Simulation summary

compound & symmetry & system & functional & remark & result & experiment \\
\hline
CuPS$_{3}$ & P4$_{2}$/mnm, #136 & P = 4 GPa & DFT-HSE06 & - & computed lowest direct bandgap 2.412 eV; harmonic mean of the directional hole effective masses 1.273 m_0 & CuPS3 (P42/mnm) at ambient pressure: band gap 2.2 eV (298 K, UV-vis diffuse reflectance) \\
SnCu$_{4}$SiS$_{6}$ & Cm, #8 & - & CAM-B3LYP & - & computed lowest direct bandgap 3.391 eV & Cu2Sn0.5Si0.5S3 (alloy, Cc): band gap 1.4 eV \\
Mg2C & Fm-3m & -2.25% biaxial strain in the (001) plane, other dimensions held & DD-r2SCANH & - & computed lowest direct bandgap 2.895 eV & - \\
Rb4HfS4 & I-42m & at 4 GPa & DFT-PBEsol & - & computed lowest direct bandgap 2.944 eV & - \\
Ag2ZnSiSSe3 & Cm & - & B3LYP & - & computed lowest direct bandgap 2.234 eV & - \\
C$_{10}$H$_{10}$Cl$_{4}$N$_{2}$Pt & C2/m, #12 & P = 3 GPa & TASK & - & computed lowest direct bandgap 1.264 eV & - \\
GeSi3 & P3m1 & on the lattice of SnSi3 & MS-PBEl & - & computed lowest direct bandgap 0.948 eV & - \\
B$_{6}$As$_{5}$Sb & Cm, #8 & with the lattice vectors of B$_{6}$P$_{5}$Sb & DFT-PBEsol & - & computed lowest direct bandgap 0.834 eV & - \\
ZnPb$_{2}$Ge$_{2}$O$_{7}$ & P-42$_{1}$m, #113 & with the lattice vectors of Ca$_{2}$ZnGe$_{2}$O$_{7}$ & DFT-HSE06 & - & computed lowest direct bandgap 3.219 eV & - \\
MoSc$_{6}$O$_{12}$ & R-3, #148 & - & WC & - & computed lowest direct bandgap 2.553 eV & - \\
Y$_{3}$AsS$_{3}$ & Cm, #8 & with the lattice vectors of In$_{3}$AsS$_{3}$ & DFT-PBEsol & - & computed lowest direct bandgap 1.455 eV & - \\
rhombohedral Sb2Te3 & R-3m & - & HSE06+D3 & - & computed lowest direct bandgap 0.373 eV & - \\
ZnCsAs$_{3}$O$_{6}$ & R3, #146 & - & mBJ & - & computed lowest direct bandgap 4.504 eV & - \\
MgCaPH & R-3m, #166 & (0001) biaxial strain, ε = -1% & DFT-r2SCAN & - & computed lowest direct bandgap 2.628 eV & - \\
Sn$_{4}$Cd$_{2}$Se$_{5}$Te & P3m1, #156 & with the lattice vectors of Pb$_{2}$Sn$_{4}$Se$_{5}$Te & DFT-HSE06 & - & computed lowest direct bandgap 0.792 eV & - \\
C$_{2}$Cl$_{4}$N$_{3}$P & Cmcm, #63 & P = 6 GPa & r2SCAN+D3(BJ) & - & computed lowest direct bandgap 3.608 eV & - \\
C$_{8}$H$_{26}$Al$_{2}$N$_{4}$ & P-1, #2 & (001) biaxial strain, ε = +1% & r2SCANh & - & computed lowest direct bandgap 4.973 eV & - \\
AlGaFe & I4mm, #107 & - & PBE0 & - & computed lowest direct bandgap 2.139 eV & - \\
Cs2GeF6 & Fm-3m & - & DFT-HSE06 & - & computed lowest direct bandgap 8.751 eV & - \\
HfAg$_{2}$MgSe$_{4}$ & I-4, #82 & - & DFT-HSE06 & - & computed lowest direct bandgap 3.242 eV; harmonic mean of the directional hole effective masses 1.131 m_0; VRH shear modulus G 11.38 GPa; Hill-averaged Young's modulus 31.53 GPa; second-order elastic constant C$_{11}$ 56.61 GPa; second-order elastic constant C$_{12}$ 39.75 GPa & - \\
C2H5Cl & P21/c & - & DFT (LDA) & - & computed lowest direct bandgap 5.230 eV & - \\
FeC$_{4}$O$_{4}$ & Ibam, #72 & - & DFT-HSE06 & - & computed lowest direct bandgap 3.103 eV & - \\
In2Zn2O5 & P-3m1 & on the lattice of Sc2Zn2O5 & DFT-HSE06 & - & computed lowest direct bandgap 2.579 eV & - \\
orthorhombic AlAgO$_{2}$ & - & +1% strain applied along the [010] axis & DFT-r2SCAN & - & computed lowest direct bandgap 1.473 eV & - \\
WS$_{2}$ & - & 2D sheet, -0.5% in-plane biaxial strain & DFT-HSE06 & - & computed lowest direct bandgap 2.325 eV & - \\
ZrAg$_{2}$Ca$_{2}$Se$_{4}$S & Cm, #8 & - & DFT-PBEsol & doubtful: the gap is so narrow that the bands may be crossed or inverted & computed lowest direct bandgap 0.320 eV & - \\
ZnGeO$_{3}$ & R-3, #148 & - & GW (G₀W₀@r2SCAN) & - & computed lowest direct bandgap 3.730 eV & - \\
In2S3 & R-3c & - & DFT (LDA) & - & computed lowest direct bandgap 0.475 eV & In2S3 (β, I41/amd): smallest direct gap 2.03 eV (300 K, optical) \\
SnCdSeTe & P63mc & - & GLLB-SC & - & computed lowest direct bandgap 0.843 eV & - \\
Au$_{2}$NaRb$_{3}$As$_{2}$ & Pm, #6 & - & DFT-HSE06 & - & computed lowest direct bandgap 1.452 eV & - \\
PbTlCl$_{3}$ & Pnma, #62 & - & GW (G₀W₀@r2SCAN) & - & computed lowest direct bandgap 4.502 eV & - \\
PbH$_{2}$S$_{2}$ & P-3m1, #164 & - & revPBE0 & - & computed lowest direct bandgap 4.072 eV & - \\